Calculated properties

formula	symmetry	functional	remark	result	experiment
Mo2SrBaO8	I-4m2	DFT (PBEsol)	-	elastic constant C44 17.91 GPa; Poisson's ratio (Hill) 0.361; speed of sound (longitudinal, polycrystalline) 4.480 km/s; S-wave velocity of the polycrystalline material 2.088 km/s; θD^el 268.6 K	-
CuSiAsSe	R3m	SevenNet-0 (machine-learned potential)	-	elastic constant C44 11.14 GPa; Poisson's ratio (Hill) 0.394; speed of sound (longitudinal, polycrystalline) 4.162 km/s; S-wave velocity of the polycrystalline material 1.741 km/s; θD^el 211.6 K	-
Al4AsTe3	I4/mmm	SevenNet-0 (machine-learned potential)	-	elastic constant C44 14.76 GPa; Poisson's ratio (Hill) 0.218; speed of sound (longitudinal, polycrystalline) 3.463 km/s; S-wave velocity of the polycrystalline material 2.080 km/s; θD^el 237.8 K	-
PbFe3Sb2	P-6m2	MACE-MPA-0 (machine-learned potential)	-	elastic constant C44 25.66 GPa; Poisson's ratio (Hill) 0.302; speed of sound (longitudinal, polycrystalline) 3.575 km/s; S-wave velocity of the polycrystalline material 1.904 km/s; θD^el 236.4 K	-
PtNiCu2	P4/mmm	EAM (force field)	-	elastic constant C44 87.39 GPa; Poisson's ratio (Hill) 0.352; speed of sound (longitudinal, polycrystalline) 4.376 km/s; S-wave velocity of the polycrystalline material 2.088 km/s; θD^el 308.1 K	-
W3Nb	Fm-3m	DFT (PBEsol)	-	elastic constant C44 117.3 GPa; Poisson's ratio (Hill) 0.304; speed of sound (longitudinal, polycrystalline) 5.275 km/s; S-wave velocity of the polycrystalline material 2.798 km/s; θD^el 369.1 K	-
Mo2TaTi	Fm-3m	DFT-LDA	-	elastic constant C44 38.34 GPa; Poisson's ratio (Hill) 0.394; speed of sound (longitudinal, polycrystalline) 5.092 km/s; S-wave velocity of the polycrystalline material 2.128 km/s; θD^el 288.0 K	-
Hf4GaSi	I422	MACE-MPA-0 (machine-learned potential)	-	elastic constant C44 90.31 GPa; Poisson's ratio (Hill) 0.277; speed of sound (longitudinal, polycrystalline) 4.456 km/s; S-wave velocity of the polycrystalline material 2.475 km/s; θD^el 307.4 K	-
Cu2TlAlS4	I-42m	PET-OMAD-S (machine-learned potential)	-	elastic constant C44 36.36 GPa; Poisson's ratio (Hill) 0.341; speed of sound (longitudinal, polycrystalline) 4.627 km/s; S-wave velocity of the polycrystalline material 2.273 km/s; θD^el 280.9 K	-
CuAu-ordered CuInS2	P-4m2	PET-OMat-S (machine-learned potential)	-	elastic constant C44 34.89 GPa; Poisson's ratio (Hill) 0.328; speed of sound (longitudinal, polycrystalline) 4.625 km/s; S-wave velocity of the polycrystalline material 2.340 km/s; θD^el 279.8 K	CuInS2 (I-42d): Debye temperature = 273 K (calorimetric, low-temperature heat capacity)
Al2In3PSb4	R3m	DFT (PBEsol)	-	elastic constant C44 21.61 GPa; Poisson's ratio (Hill) 0.293; theoretical Vickers hardness (Hv, empirical model) 3.639 GPa; speed of sound (longitudinal, polycrystalline) 4.056 km/s; S-wave velocity of the polycrystalline material 2.195 km/s; θD^el 233.6 K	-
NaRbSe	P4/nmm	MACE-MPA-0 (machine-learned potential)	-	elastic constant C44 10.70 GPa; Poisson's ratio (Hill) 0.269; speed of sound (longitudinal, polycrystalline) 3.272 km/s; S-wave velocity of the polycrystalline material 1.838 km/s; θD^el 192.2 K	-
ordered BaMg1.5Zn0.5	R-3m	SevenNet-0 (machine-learned potential)	-	elastic constant C44 10.08 GPa; Poisson's ratio (Hill) 0.306; speed of sound (longitudinal, polycrystalline) 3.066 km/s; S-wave velocity of the polycrystalline material 1.622 km/s; θD^el 170.2 K	-
MoTi3N4	P-6m2	PET-OMAD-S (machine-learned potential)	-	elastic constant C44 169.7 GPa; Poisson's ratio (Hill) 0.209; speed of sound (longitudinal, polycrystalline) 9.177 km/s; S-wave velocity of the polycrystalline material 5.569 km/s; θD^el 865.5 K	-
AgPdTi2	Fm-3m	DFT (PBEsol)	-	elastic constant C44 38.37 GPa	-
LuNa3O3	Pm-3m	DFT (PBEsol)	-	elastic constant C44 52.40 GPa; Poisson's ratio (Hill) 0.226; speed of sound (longitudinal, polycrystalline) 5.911 km/s; S-wave velocity of the polycrystalline material 3.518 km/s; θD^el 484.1 K	-
RhScLa	P4/nmm	PET-MAD-S 1.6 (machine-learned potential)	doubtful: it relaxed to a cell whose proportions differ from the given one's by over 8%	elastic constant C44 0.77 GPa; Poisson's ratio (Hill) 0.459	-
Ga4NAs2Sb	I-4	SevenNet-l3i5+D3(BJ) (machine-learned potential)	-	elastic constant C44 31.94 GPa; Poisson's ratio (Hill) 0.354; theoretical Vickers hardness (Hv, empirical model) 3.248 GPa; speed of sound (longitudinal, polycrystalline) 4.065 km/s; S-wave velocity of the polycrystalline material 1.931 km/s; θD^el 237.1 K	-
Ta2Pt	I4/mcm	EAM (force field)	-	elastic constant C44 66.27 GPa; Poisson's ratio (Hill) 0.361; speed of sound (longitudinal, polycrystalline) 3.979 km/s; S-wave velocity of the polycrystalline material 1.854 km/s; θD^el 238.1 K	-
RhSn2	Fm-3m	HSE06 hybrid DFT	-	elastic constant C44 32.18 GPa; Poisson's ratio (Hill) 0.367; speed of sound (longitudinal, polycrystalline) 4.275 km/s; S-wave velocity of the polycrystalline material 1.960 km/s; θD^el 238.3 K	-
SnSc4C2Sb	P-6m2	PET-OMAD-S (machine-learned potential)	-	elastic constant C44 53.00 GPa; Poisson's ratio (Hill) 0.246; speed of sound (longitudinal, polycrystalline) 5.627 km/s; S-wave velocity of the polycrystalline material 3.267 km/s; θD^el 414.6 K	-
Pd2LaSrSb2	P-3m1	PET-OMat-S (machine-learned potential)	-	elastic constant C44 22.61 GPa; Poisson's ratio (Hill) 0.343; speed of sound (longitudinal, polycrystalline) 3.649 km/s; S-wave velocity of the polycrystalline material 1.784 km/s; θD^el 199.4 K	-
Co3SnGe2	P6/mmm	PET-OMat-S (machine-learned potential)	-	elastic constant C44 66.16 GPa; Poisson's ratio (Hill) 0.265; speed of sound (longitudinal, polycrystalline) 5.553 km/s; S-wave velocity of the polycrystalline material 3.139 km/s; θD^el 423.2 K	-
PtMo2W	P4/mmm	PET-OMAD-S (machine-learned potential)	-	elastic constant C44 178.7 GPa; Poisson's ratio (Hill) 0.339; speed of sound (longitudinal, polycrystalline) 5.392 km/s; S-wave velocity of the polycrystalline material 2.663 km/s; θD^el 359.5 K	-
Pd2PtHf	P4/mmm	SevenNet-0 (machine-learned potential)	-	elastic constant C44 57.89 GPa; Poisson's ratio (Hill) 0.371; speed of sound (longitudinal, polycrystalline) 4.310 km/s; S-wave velocity of the polycrystalline material 1.952 km/s; θD^el 258.7 K	-
Pb3Si5	R3m	MACE-MPA-0 (machine-learned potential)	-	elastic constant C44 19.99 GPa; Poisson's ratio (Hill) 0.342; speed of sound (longitudinal, polycrystalline) 3.919 km/s; S-wave velocity of the polycrystalline material 1.920 km/s; θD^el 211.9 K	-
ZnAg2SiS4	I-4	PET-MAD-S 1.6 (machine-learned potential)	-	elastic constant C44 16.38 GPa; highest Γ-point phonon frequency of the simulation cell 473.4 cm^-1; Poisson's ratio (Hill) 0.387; speed of sound (longitudinal, polycrystalline) 4.360 km/s; S-wave velocity of the polycrystalline material 1.872 km/s; θD^el 229.0 K	-
InGa5PBi5	P3m1	PET-MAD-S 1.6 (machine-learned potential)	-	elastic constant C44 20.06 GPa; Poisson's ratio (Hill) 0.278; speed of sound (longitudinal, polycrystalline) 3.275 km/s; S-wave velocity of the polycrystalline material 1.816 km/s; θD^el 191.6 K	-
Zn4SSeTe2	R3m	Stillinger-Weber (force field)	-	elastic constant C44 27.24 GPa; Poisson's ratio (Hill) 0.325; speed of sound (longitudinal, polycrystalline) 5.008 km/s; S-wave velocity of the polycrystalline material 2.552 km/s; θD^el 291.4 K	-
LaAgZnIn	F-43m	DFT (PBEsol)	-	elastic constant C44 29.25 GPa; Poisson's ratio (Hill) 0.332; speed of sound (longitudinal, polycrystalline) 3.658 km/s; S-wave velocity of the polycrystalline material 1.834 km/s; θD^el 219.2 K	-
Cs3OI	Pm-3m	DFT (PBEsol)	-	elastic constant C44 7.67 GPa; Poisson's ratio (Hill) 0.263; speed of sound (longitudinal, polycrystalline) 2.532 km/s; S-wave velocity of the polycrystalline material 1.435 km/s; θD^el 139.8 K	-
Sn3Mn4Mg4Ge	I4mm	PET-OMat-S (machine-learned potential)	-	elastic constant C44 18.12 GPa; highest Γ-point phonon frequency of the simulation cell 258.6 cm^-1; Poisson's ratio (Hill) 0.262; speed of sound (longitudinal, polycrystalline) 3.878 km/s; S-wave velocity of the polycrystalline material 2.201 km/s; θD^el 272.8 K	-